Computed values

Formula  Symmetry  System  Theory  Remark  Result  experimental value
IrNaSe2  R3m, no. 160  -  MGGAC  -  average electron effective mass 0.35 m_e  -
HfMg2O4  C2/m, no. 12  -1.5% biaxial strain in the (100) plane  r2SCAN50  -  calculated minimum direct energy gap 8.857 eV  -
CuCsC2  P42/mmc, no. 131  -0.75% uniaxial strain along [110]  MS-B86bl  -  E_strained − E_unstrained 0.039 meV/atom; uniaxial normal stress (compression negative) -0.037 GPa  -
SrTa2S4O2  C2  -  optB86b-vdW  -  average volume per atom 20.2 Å³/atom  -
ZrMn2B4  Imm2  -  r2SCAN  -  formation energy from the elements -0.42 eV per atom  -
In2Ga5AlP8  P3m1  -  r2SCAN  -  average electron effective mass 0.19 m_e  -
BaCaPd2O6  Amm2  -  PBEsol  -  formation energy from the elements -1.47 eV per atom  -
Sc2S2Te  Immm, no. 71  +4.5% biaxial strain in the (100) plane, other dimensions held  PBEsol  without LO-TO splitting  highest-frequency Γ mode without LO–TO splitting 282 cm^-1  -
FeO (ferrous oxide)  P42/mmc, no. 131  on the lattice of CuO  HSE06  -  net magnetization 2.00 μ_B/atom  -
ZrHf3O8  P-4m2, no. 115  -0.75% biaxial strain in the (100) plane  PBEsol  without LO-TO splitting  highest-frequency Γ mode without LO–TO splitting 663 cm^-1  -
HgZnTe2  P-4m2  +1.5% biaxial strain in the (001) plane  PBEsol  -  E_strained − E_unstrained 2.089 meV/atom; average in-plane stress (σ_xx + σ_yy)/2 (tensile > 0) 0.727 GPa  -
ZrHf3S8  P-3m1, no. 164  -  rVV10  without LO-TO splitting  highest-frequency Γ mode without LO–TO splitting 320 cm^-1  -
Ce2PdZnO6  R-3  -  PBEsol+SOC  -  maximum spin magnetic moment on a single atom 0.692 Bohr magnetons; largest single-atom μ_orb (magnitude) 0.232 Bohr magnetons  -
WSi3C4  Amm2, no. 38  -1.5% biaxial strain in the (001) plane  HSE06  -  average volume per atom 10.8 Å³/atom  -
Sc4SbS4  I4/m  -  PBEsol  -  B_0 76 GPa  -
SnHgCu2Te4  I-42m, no. 121  +0.75% shear strain between [110] and [001]  r2SCAN  -  E_strained − E_unstrained 0.150 meV/atom; shearing stress (τ) 0.209 GPa  -
WVNbTi  F-43m, no. 216  -1.5% biaxial strain in the (001) plane  PET-OMAD-S (machine-learned potential)  -  average volume per atom 15.3 Å³/atom  -
Al3CuPd2  P-3m1, no. 164  -  HSE06  -  near-Fermi-level density of states (DOS, window half-width ≈ 0.2 eV) 0.169 states/eV per atom  -
Nb2GaC (niobium gallium carbide)  R3m, no. 160  -  PBEsol  -  near-Fermi-level density of states (DOS, window half-width ≈ 0.2 eV) 0.389 states/eV per atom; average band velocity magnitude at E_F 4.774 10⁵ m/s  -
Mg2CaSb2  P-3m1, no. 164  at 4 GPa  LDA  -  calculated energy band gap 0.51 eV  -
Al3RhIr2  Cmmm, no. 65  +1% biaxial strain in the (001) plane  TPSS  -  near-Fermi-level density of states (DOS, window half-width ≈ 0.2 eV) 0.355 states/eV per atom  -
Ni2PdPt  Cmmm, no. 65  -  LDA (VWN)  -  near-Fermi-level density of states (DOS, window half-width ≈ 0.4 eV) 1.599 states/eV per atom; spin polarisation near the Fermi level -42.62 %; maximum spin magnetic moment on a single atom 0.746 Bohr magnetons  -
AuY  Cmcm, no. 63  on the lattice of YPd  r2SCAN  -  near-Fermi-level density of states (DOS, window half-width ≈ 0.2 eV) 0.636 states/eV per atom; average band velocity magnitude at E_F 4.193 10⁵ m/s  -
CsRbCd2Sb2  P4mm  -  PET-MAD-S 1.6 (machine-learned potential)  -  formation energy from the elements -0.53 eV per atom  -
Ga2Fe2YC  P4/mmm, no. 123  -1.5% biaxial strain in the (001) plane  r2SCAN  -  strain perpendicular to the (001) plane 1.093 %  -
B4N2AsP  Pm  at 3 GPa  HSE06  without LO-TO splitting  highest-frequency Γ mode without LO–TO splitting 1059 cm^-1  -
YAlO3  Imma  -1% uniaxial strain along [100]  PET-MAD-S 1.6 (machine-learned potential)  -  E_strained − E_unstrained 1.143 meV/atom; uniaxial normal stress (compression negative) -3.668 GPa  -
kesterite copper zinc tin sulfide  -  -1.5% uniaxial strain along [001]  vdW-DF2  -  average volume per atom 22.2 Å³/atom  unstrained Cu2ZnSnS4 (I-4): volume 20.02 Å³/atom (293 K, diffraction)
Pt9TiHf2  P-3m1, no. 164  -  PBEsol  -  near-Fermi-level density of states (DOS, window half-width ≈ 0.4 eV) 0.454 states/eV per atom  -
In2TaTi3  P4/mmm, no. 123  -  r2SCAN  -  a-axis lattice constant 3.314 angstrom; cell length c 10.12 angstrom; volumetric mass density 8.280 g/cm³; average nearest-neighbor distance 2.861 angstrom; distance from tantalum to the closest atom in its first coordination shell 2.783 angstrom; maximum first-shell Ta–neighbour separation r_max 2.783 angstrom  -
AuLiCs2F6  I4/mmm, no. 139  -  DD-r2SCANH  -  calculated energy band gap 6.15 eV  -
Al2InScN4  R-3m, no. 166  at 10 GPa  HSE06  -  calculated energy band gap 2.69 eV  -